1. rocksalt AgCl [Fm-3m]: GW (G0W0@LDA) computed bandgap 2.4 eV; vs measured: band gap = 3.2 eV (rock-salt, 300 K, indirect)
2. tetragonal PbTiO3 [P4mm], +2% biaxial strain in the (001) plane: DFT (PBE) computed bandgap 1.6 eV
3. In [Pm-3m]: AM05 computed bandgap 0.0 eV; vs measured: In (I4/mmm): band gap = 0 eV (a metal, no gap)
4. MoSSe, isolated sheet, +1.5% uniaxial strain in its plane, at right angles to a shortest lattice vector, other dimensions held: DFT (PBEsol) computed bandgap 1.6 eV
5. ScAlO3 perovskite: DFT (PBE) computed bandgap 4.7 eV
6. RuOS [Pmn2_1], +1.6% biaxial strain in the (001) plane, other dimensions held: HSE06@PBE computed bandgap 2.7 eV
7. Nb4FeS8 [F-43m]: WC computed bandgap 0.0 eV
8. VNBr [Cmmm], at 6 GPa: HSEsol computed bandgap 0.0 eV
9. FeSe [P4/nmm]: DFT (PBE) (remark: doubtful) computed bandgap 0.0 eV
10. ordered MgSn0.5Si0.5N2 [Ama2]: HSE06@PBE computed bandgap 2.2 eV
11. ordered ZnS0.5Se0.5 [P3m1]: PBE0@PBE computed bandgap 3.2 eV
12. Ti2PtPdSi2 [Pmn21]: DFT (PBEsol) computed bandgap 0.0 eV
13. MgZrH3 [Cmcm]: DFT (PBEsol) computed bandgap 0.0 eV
14. ordered HfS0.5Se1.5 [P3m1], +2.4% uniaxial strain along [11-20]: hybrid DFT (HSE06) computed bandgap 1.1 eV; vs measured: unstrained HfS0.5Se1.5 (alloy, P-3m1): band gap = 1.35 eV (300 K, optical absorption edge)
15. GaAl5P5Sb [Cm], on the lattice of GaAl5P5As: HSE06@PBE computed bandgap 1.3 eV
16. SnSe, isolated sheet, on the lattice of PbSe: DFT (PBE) computed bandgap 0.9 eV
17. Mn6IrAu [P-6m2]: DFT (PBE) computed bandgap 0.0 eV
18. ordered Si1.5Ge0.5C [Cm], -2.4% biaxial strain in the (001) plane: DFT (r2SCAN) computed bandgap 0.0 eV
19. LaYO3 [P3m1], at 5 GPa: DFT (PBE) computed bandgap 4.1 eV
20. Ba2HfZrO6 [P4/mmm]: HSEsol computed bandgap 4.7 eV
21. GeSi5C6 [P3m1], on the lattice of SnSi5C6: HSE06@PBE computed bandgap 2.7 eV
22. CaMg2Br6, isolated sheet: DFT (PBE) computed bandgap 4.7 eV
23. A-type Y2O3: PW91 computed bandgap 4.2 eV; vs measured: Y2O3 (Ia-3): band gap = 5.6 eV (approximate)
24. MgGeN2 [P3m1], +0.8% uniaxial strain along [0001]: r2SCAN+D3(BJ) computed bandgap 0.6 eV; vs measured: MgGeN2 (Pna21): band gap = 4.28 eV (film, optical transmittance)
25. KSbO3 [Pnma], +2.4% biaxial strain in the (100) plane, other dimensions held: PBE+D3 (remark: doubtful: the gap is so narrow that the bands may be crossed or inverted) computed bandgap 0.0 eV
26. MoSe2, isolated sheet, +0.5% biaxial strain in its plane: HSE06@PBE computed bandgap 1.9 eV
27. Li3SrGaTe4 [P-43m]: PBE0 computed bandgap 2.2 eV
28. ScGe2GaS5 [P3m1]: hybrid DFT (HSE06) computed bandgap 0.5 eV
29. CdO [Fm-3m], at 8 GPa: PBE+SOC computed bandgap 0.0 eV; vs measured: CdO (rocksalt, Fm-3m) at ambient pressure: band gap = 0.84 eV (300 K, indirect)
30. GeSSe [P3m1], -2% uniaxial strain along [11-20]: PBE+D3(BJ) computed bandgap 0.0 eV
31. CoPbH3 [Cmcm], at 1 GPa: vdW-DF computed bandgap 0.0 eV
32. InScAlN3 [P2_1], on the lattice of InGaAlN3: DFT (PBE) computed bandgap 2.8 eV